- trigonal Al-Ag compound AlAg in P3m1: r²SCAN volume 16.6 A^3/atom; vs experimental value: AlAg (R-3m): volume 17.18 Å³/atom (diffraction)
- GaSb (gallium antimonide), at a pressure of 2 GPa: GGA-PBE calculated band gap E_g 0.33 eV; vs experimental value: GaSb (zinc blende, F-43m) at ambient pressure: band gap 0.81 eV (0 K, temperature-dependent photoluminescence)
- gamma-MoC in P-6m2, at 5 GPa: GGA-PBE volume 10.2 A^3/atom
- tetragonal Ti-Nb-Ru compound TiNbRu2 in P4/mmm: PW91 density of states within about 0.2 eV of the Fermi energy 0.794 states/eV per atom, mean Fermi velocity ⟨v_F⟩ 3.114 10⁵ m/s